1. tetragonal Sm₂Mn₂Pb (No. 127): DFT-PBE a-axis lattice constant 7.583 Å, lattice constant c 4.138 Å
2. trigonal AlBP₂ (No. 156), (0001) in-plane biaxial strain of +2%, no out-of-plane cell relaxation: SCAN direction-averaged hole mass m_h (harmonic mean) 0.420 mₑ
3. tetragonal BaTiO₃, sheared by +1.8% between the [110] and [001] axes: rigid-ion Morse (force field) (remark: doubtful) strain-induced change in total energy 1.693 meV atom⁻¹, shearing stress 2.350 GPa
4. trigonal ordered NbReS₁.₅Se₂.₅ (No. 156): SevenNet-l3i5 (machine-learned potential) (remark: doubtful: it includes the strain energy of another functional's geometry) formation energy per atom -0.49 eV/atom
5. trigonal ordered In₀.₅Ga₀.₅P (No. 156): TASK calculated band gap 1.55 eV [measured: In0.5Ga0.5P (alloy, F-43m): band gap 1.9 eV (298 K, direct, random alloy (disordered Ga/In))]
6. Ga4TeSe2S (P3m1), -3.6% biaxial strain in the (0001) plane: PBE+D3(BJ) lowest optical-branch frequency at the BZ center (negative for an imaginary mode) 19.12 1/cm
7. In4P2AsSb (P-4m2): GFN1-xTB (tight binding) cell volume per atom 28.7 Å3/atom
8. SnSrHfTiO6 (F-43m): DFT-PBE (remark: without LO-TO splitting) highest optical phonon frequency at Γ 820 1/cm
9. monoclinic CdZn₅O₆ (No. 8): DFT-PBE density 5.694 g/cm3, average nearest-neighbor distance 2.010 Å, a-axis lattice constant 12.25 Å, lattice constant b 3.325 Å, lattice constant c 7.922 Å, interaxial angle β in the conventional cell 104.7 degrees
10. cubic Y2O3 (Ia-3), -3% biaxial strain in the (001) plane: DFT-PBEsol electron band mass 0.53 mₑ
11. rhombohedral Pt₃NiAl₄ (No. 146), +2.4% biaxial strain parallel to (0001): MACE-MPA-0 (machine-learned potential) cell volume per atom 14.6 Å3/atom
12. In4BPAs4 (I4mm): rSCAN (remark: doubtful: it includes the strain energy of another functional's geometry) formation energy per atom 0.16 eV/atom
13. trigonal TiSnS (No. 156): DFT-PBE formation energy per atom -0.67 eV/atom
14. hexagonal Pb₃BPO₃ (No. 194): DFT-PBEsol formation energy per atom -1.12 eV/atom
15. hexagonal V₄CP₂ (No. 189), [112̄0] axis strained uniaxially by -3%: DFT-PBE a-axis lattice constant 9.525 Å, lattice constant c 3.188 Å, density 5.633 g/cm3, average nearest-neighbor distance 2.118 Å, shortest C–neighbor distance in the first coordination shell 1.985 Å, longest C bond length in the first coordination shell 2.100 Å [measured: unstrained V4CP2 (P-62m): a = 9.567, c = 3.166 Å (X-ray diffraction)]
16. rhombohedral PbSnPAs (No. 160): HSE06@PBE calculated band gap 0.84 eV